Calculated properties

hybrid DFT (HSE06) predicts that In5N2PAs2(11-20) (space group #160) (t_film = 5.9 Å) has an electron affinity of 4.33 eV.
hybrid DFT (HSE06) predicts that AgCu5Zn4(101) (space group #123) (t_film = 11.4 Å) has a work function of 4.12 eV.
hybrid DFT (HSE06) predicts that Rh-site Cu (Cu_{Rh}) in L12 NbRh3 (doped with 8.33% copper) has a density of states within about 0.4 eV of the Fermi level of 0.465 states/eV per atom.
DFT (PBEsol) gives Cu-site Se (Se_{Cu}) (site 1 of 2) in kesterite-type Cu2ZnSnS4 (1 in every 8 substituted) a computed gap between filled and empty levels of 0.000 eV.
HSE12 gives a neutral vacant La site (Va_{La}) in LaRh2Cu4 (space group #139) (28 atoms/cell) (remark: doubtful: the cells may be in different spin or electronic states, so their differences needn't come from the stated change) a density of states within about 0.4 eV of the Fermi level of 0.392 states/eV per atom.
DFT (LDA) gives Ba4SeTe3 (space group #65) (remark: doubtful) a mean electron effective mass of 0.38 electron masses.
hybrid DFT (HSE06) gives In-site Zn (Zn_{In}) (next to 4 In, 4 Mg and 4 Y) in Mg2YIn3 (space group #12) (1 in every 18 substituted) a density of states within about 0.4 eV of the Fermi level of 0.340 states/eV per atom.
DFT (PBEsol) gives Ag substituting for K in KCuS (space group P63/mmc) (1 in 8) a substitution energy of 2.35 eV.
DFT (PBEsol) gives MgAgP (space group F-43m) a volume of 18.5 Å³ per atom.
EAM (force field) predicts that NiAu(001) (space group #129) (t_film = 6.9 Å) has a surface energy of 1.04 J/m².
DFT (PBEsol) gives a neutral La-on-Mg antisite defect (La_{Mg}) in MgLaPt4Al2 (space group #166) (supercell size: 32 atoms, reference: pure elements) a formation energy of 2.16 eV.
hybrid DFT (HSE06) predicts that a neutral vacant As site (Va_{As}) in CaAsN (space group #11) (48 atoms/cell) (remark: doubtful: the moment doesn't fit the electron count, so bands are partly filled on this k-mesh) has a computed gap between filled and empty levels of 0.000 eV, a net spin moment of the cell of 1.25 μB and a largest spin moment on one atom of 0.642 μB.
DFT (PBEsol) gives Y3PbGeSi2 (space group #2) a density of states within about 0.4 eV of the Fermi level of 0.451 states/eV per atom and an energy of mixing from Y3Ge2Si2 and Y3Pb2Si2 in the C2/m structure of 19.42 meV/atom.
hybrid DFT (HSE06) gives a (100)-oriented film of BaYb2NiO5 (thickness: approx. 7 Å) (remark: doubtful: the run may have ended in a false, metastable or unconverged electronic or spin state; 4f moments left out) a net magnetic moment of 0.11 μB per atom.
PBE0@PBE gives CdZn2Se3(11-20) (space group #156) (t_film = 4.1 Å) a computed smallest direct gap of 3.863 eV.
DFT (PBEsol) gives Sr3Ca4Zn(110) (space group #123) (t_film = 13.7 Å) a density of states within about 0.2 eV of the Fermi level of 1.238 states/eV per atom.
DFT (PBEsol) predicts that Y3CBi(10-10) (space group #194) (t_film = 17.5 Å) has a density of states within about 0.2 eV of the Fermi level of 1.014 states/eV per atom.
r2SCAN+D3(BJ)-ATM+SOC predicts that Sc2In3N5(11-20) (space group #160) (t_film = 3.5 Å) (remark: doubtful: it includes the strain energy of another functional's geometry) has a surface energy of 1.55 J/m².
DFT (r2SCAN) predicts that a neutral vacant Al site (Va_{Al}) (next to 6 Al, 4 Ni and 4 Pt) in Pt2Ni3CuAl6 (space group #38) (supercell size: 24 atoms, reference: pure elements) has a formation energy of 1.97 eV.
PET-OMat-S (machine-learned potential) predicts that a neutral vacant Si site (Va_{Si}) in Sc4Ga3Si (space group #25) (supercell size: 32 atoms, reference: pure elements) has a formation energy of 2.55 eV.
DFT (PBEsol) predicts that the (11-20) surface of CoPt2Cu2 (space group R3m) (5.3 Å film) has a mean distance to the nearest neighbour of 2.455 Å, a distance between the film's outermost nuclei of 3.994 Å and a shortest distance between two atoms of 2.281 Å.
mBEEF predicts that a neutral vacant Te site (Va_{Te}) in K2Cd2STe2 (space group #12) (supercell size: 28 atoms, reference: pure elements) (remark: doubtful: it includes the strain energy of another functional's geometry) has a formation energy of 2.33 eV.
DFT (PBEsol) predicts that VMnNiGa (space group F-43m) (remark: doubtful: two programs disagree under PBEsol) has a refractive index at 589 nm of 5.121 and an extinction coefficient at 589 nm of 3.612.
MS-PBEl predicts that Hf5Zr2N2(010) (space group #12) (t_film = 8.8 Å) has a density of states within about 0.2 eV of the Fermi level of 0.815 states/eV per atom.
hybrid DFT (HSE06) gives Mo-site vanadium (next to 8 Mo and 4 Ni) in Mo6PtNi (space group #123) (1 in every 24 substituted) a substitution energy of -0.08 eV.
hybrid DFT (HSE06) gives LaPdIn(10-10) (space group #189) (t_film = 6.6 Å) a computed band gap of 0.00 eV.
DFT (r2SCAN) predicts that L10 CoPt (space group #123) has a lattice constant a of 2.674 Å and a lattice constant c of 3.731 Å. As measured, it has a = 2.691, c = 3.684 Å (diffraction).
HISS gives V2CrMn(110) (space group #225) (t_film = 6.1 Å) a computed band gap of 0.00 eV.
DFT (LDA) predicts that Se-site Bi (Bi_{Se}) (site 1 of 4) in Ti2NbMoSe8 (space group #1) (1 in every 32 substituted) has a density of states within about 0.4 eV of the Fermi level of 0.608 states/eV per atom.
hybrid DFT (HSE06) predicts that Ge2STe (space group P21/m) has a computed band gap of 0.80 eV.
hybrid DFT (HSE06) predicts that S-site O (O_{S}) in a sheet of BiSF (doped with 14.3% oxygen) (remark: doubtful) has an electron affinity of 4.86 eV.
HSEsol gives a neutral Cu-on-Ga antisite defect (Cu_{Ga}) in AuCu5Ga2 (space group #139) (32 atoms/cell) a density of states within about 0.4 eV of the Fermi level of 0.236 states/eV per atom.